Simulation summary

PBEsol gives Cs2Rb2SeTe (space group C2/c, monoclinic) (Imm2 ordering) (remark: doubtful: it relaxed to a cell whose proportions differ from the given one's by over 8%) an energy difference ΔE with respect to the Imma ordered configuration of 0.001 meV per atom. PBEsol predicts that Cs2I6Po (space group Fm-3m, cubic) (biaxial ε∥ = +1.5%, (110) plane) has a strain energy per atom of 1.338 meV per atom and a ⟨σ∥⟩ (tension positive) of 0.284 GPa. r²SCAN+D3(BJ) gives PtSe6TiV (space group Cm, monoclinic) a density of electronic states g(E) within roughly 0.2 eV on either side of the Fermi level of 0.237 states/eV per atom, a spin polarization around the Fermi energy of 57.58 % and a maximum atom-resolved spin moment of 1.408 μB. PBEsol predicts that Ti3MoCu3 (space group R3m) has a density of electronic states g(E) within roughly 0.2 eV on either side of the Fermi level of 0.977 states/eV per atom. PBEsol gives CsI5Zn2 (space group C2, monoclinic) a V/N of 40 Å^3/atom. MS1 predicts that HfLaO6Sb (space group P312, trigonal) (biaxial ε∥ = -0.5%, (11-20) plane) has a V/N of 14 Å^3/atom. r2SCAN gives spinel GeMg2O4 a lattice parameter along the a axis of 8.242 Å, a ρ_calc of 4.396 g/cc and a mean distance to the closest neighbouring atom of 1.864 Å. Measurements on it find a = 8.255 Å (spinel) and a density of 4.38 g/cm³ (spinel). LDA gives CrPt3 (space group P63/mmc, hexagonal) (↑↑↓↓ spin order) a calculated band gap of 0.0 eV. PBEsol predicts that Hg3HfSe2Br6 (space group P21/c) (+3.38% shear strain between [100] and [010]) (remark: doubtful) has an electron effective mass m* of 0.40 m0. PBEsol+D3 gives In2Mg2O5 (space group P63/mmc, hexagonal) (remark: doubtful) a hole conductivity effective mass (directional harmonic mean) of 3.572 m0. PBEsol predicts that F6InP (space group R-3, rhombohedral) has an enthalpy of formation of -2.4 eV per atom. PBEsol gives FeMnO7Sr3 (space group Cmcm, orthorhombic) (remark: not the ground state) a V/N of 12 Å^3/atom. PBEsol gives rhombohedral BiFeO3 (space group R3c) a lattice parameter along the a axis of 5.545 Å, a c-axis length of 13.63 Å, a ρ_calc of 8.586 g/cc and a mean distance to the closest neighbouring atom of 2.011 Å. Experiment gives BiFeO3 (R3c) a = 3.965 Å (rhombohedrally distorted perovskite, 300 K) and a density of 8.33 g/cm³ (rhombohedral R3c, powder, X-ray density, XRD Rietveld). HSE06 predicts that Mn3Sb8Y5 (space group R-3m, rhombohedral) has a calculated band gap of 0.0 eV. PBEsol predicts that Ag2SSe2Zr (space group Cmc21, orthorhombic) (remark: doubtful) has a hole conductivity effective mass (directional harmonic mean) of 0.470 m0. PBEsol predicts that PdRh (space group I41/amd, tetragonal) (+2% strain applied along the [001] axis) has a density of electronic states g(E) within roughly 0.2 eV on either side of the Fermi level of 1.736 states/eV per atom, a mean magnitude of the group velocity on the Fermi surface of 3.060 10⁵ m/s, a strain energy per atom of 3.805 meV per atom and an axial stress under uniaxial loading (tensile positive) of 4.369 GPa. HSE06 gives AgAu3Bi4O8 (space group R-3m, rhombohedral) a calculated direct gap Eg,dir of 1.624 eV. PET-MAD-S 1.6 (machine-learned potential) gives Mg3Zn4Se7 (space group R3m) an enthalpy of formation of -1.1 eV per atom. r2SCAN gives PbS2Sn (space group P4/mmm, tetragonal) a V/N of 26 Å^3/atom. PBEsol gives AgCoRu2 (space group P4/mmm, tetragonal) (remark: doubtful) a magnetic moment of 0.2 Bohr magnetons per atom. r²SCAN+D3(BJ) predicts that SSe3TaW (space group P-3m1, trigonal) (2 GPa) has a V/N of 20 Å^3/atom. PBEsol predicts that NiSeTe (space group P213, cubic) (7.5 GPa) has a V/N of 17 Å^3/atom. LDA gives C6H2F4O2 (space group P21/c, monoclinic) (biaxial ε∥ = +2%, (010) plane) an electron effective mass m* of 0.74 m0. r2SCAN gives GaIn5Sb6 (space group P3m1, trigonal) (4 GPa) a V/N of 32 Å^3/atom.